Computed values

zinc blende gallium antimonide(1 1 0), 11.0 Å thin film / SCAN / calculated smallest direct gap 0.774 eV [experimental value: bulk GaSb (zincblende, F-43m): band gap 0.81 eV (4 K)]